With M08-SO, we obtain for Ga2B4As3Sb3 (P3m1, trigonal) ((0001)-plane biaxial strain: -1%) a theoretical smallest direct gap of 3.288 eV. Calculations on wurtzite-stannite Ag2ZnSiS4 ((001)-plane biaxial strain: -1%) with SCAN+rVV10 yield a theoretical smallest direct gap of 1.778 eV. When unstrained Ag2ZnSiS4 (monoclinic, Pc) is measured, the band gap is 3.28 eV (direct). With HSE06, we obtain for PdBr4 (I4_1md, tetragonal) (remark: doubtful: it relaxed to a cell whose proportions differ from the given one's by over 8%) a theoretical smallest direct gap of 0.615 eV. Calculations on trigonal selenium ((10-10)-plane biaxial strain: -2.25%) with HSE06+D3 yield a theoretical smallest direct gap of 2.693 eV. As measured, unstrained Se (P3221) has a smallest direct gap of 1.95 eV (at an unstated temperature). With r2SCAN, we obtain for TiAuGa (F-43m) a theoretical smallest direct gap of 1.144 eV. Calculations on monoclinic zirconium oxide (under uniaxial strain of -3.6% in the [010] direction) with BEEF-vdW yield a theoretical smallest direct gap of 4.077 eV. In the lab, unstrained ZrO2 (monoclinic, P21/c) shows a smallest direct gap of 5.3 eV (electron energy loss spectroscopy). With HSE06, we obtain for HfZrSi2O8 (I-4, tetragonal) ((001)-plane biaxial strain: -1.2%) a theoretical smallest direct gap of 6.424 eV. With DD-PBE0, we obtain for ScYO3 (R-3) a theoretical smallest direct gap of 6.826 eV. With HSE06, we obtain for Al3B2As5 (R3m, rhombohedral) ((10-10)-plane biaxial strain: +1.2%) a theoretical smallest direct gap of 1.165 eV, an energy relative to the unstrained cell of 3.527 meV/atom and a mean in-plane stress, positive in tension of 2.426 GPa. With M11, we obtain for K2HgSiSe4 (I-42m, tetragonal) (under uniaxial strain of -2.4% in the [001] direction) a theoretical smallest direct gap of 7.356 eV. With DD-r2SCANH, we obtain for Ba2HfS2Se2 (I4/mmm, tetragonal) (+2.4% biaxial strain in (001), no Poisson relaxation) a theoretical smallest direct gap of 1.964 eV. Calculations on w-boron arsenide ((10-10)-plane biaxial strain: +1%) with DD-r2SCANH yield a theoretical smallest direct gap of 2.907 eV. In the lab, unstrained BAs (F-43m) shows a smallest direct gap of 4.12 eV (298 K, ellipsometry). With LDA, we obtain for LaFClI (R3m) a theoretical smallest direct gap of 2.683 eV. Calculations on MgHgS2 (R-3m) with evGW0@PBEsol yield a theoretical smallest direct gap of 3.539 eV. With DSH, we obtain for InAlN2 (P3m1, trigonal) (+1.5% [0001] uniaxial strain, lateral dimensions fixed) a theoretical smallest direct gap of 1.712 eV. Experimentally, Al0.5In0.5N (alloy, wurtzite, P63mc) has an optical gap of 2.56 eV (film, sputtered on sapphire, degenerate n-type 10^20-10^21 cm-3, Burstein-Moss shifted). With B1WC, we obtain for MgCdS2 (R3m, rhombohedral) (+1% [0001] uniaxial strain, lateral dimensions fixed) a theoretical smallest direct gap of 2.808 eV. With HSE06, we obtain for Sc2InAlN4 (Pm, monoclinic) (+2% [010] uniaxial strain, lateral dimensions fixed) a theoretical smallest direct gap of 3.167 eV. With EV93, we obtain for MgCdZnTeO6 (R3, rhombohedral) a theoretical smallest direct gap of 2.194 eV. With MS2, we obtain for InAlBP3 (P3m1, trigonal) a theoretical smallest direct gap of 0.697 eV. With RS-DDH, we obtain for K2HfCl2I4 (C2/m, monoclinic) (+2.4% [001] uniaxial strain, lateral dimensions fixed) a theoretical smallest direct gap of 4.127 eV. Calculations on LaBiO3 (R-3, rhombohedral) (2 GPa) with r2SCAN yield a theoretical smallest direct gap of 3.214 eV. With HSE06, we obtain for IrSbP (P2_1/c, monoclinic) a theoretical smallest direct gap of 1.479 eV. Calculations on beta-vanadia (+2.4% biaxial strain in (001), no Poisson relaxation) with HSE06+D3(BJ) yield a theoretical smallest direct gap of 3.335 eV, an energy relative to the unstrained cell of 10.28 meV/atom and a mean in-plane stress, positive in tension of 5.543 GPa. Experiment gives unstrained V2O5 (Pmmn) a smallest direct gap of 2.3 eV (powder, diffuse reflectance). With HSE06, we obtain for Ag2CdGeTe2Se2 (C2, monoclinic) a theoretical smallest direct gap of 0.729 eV.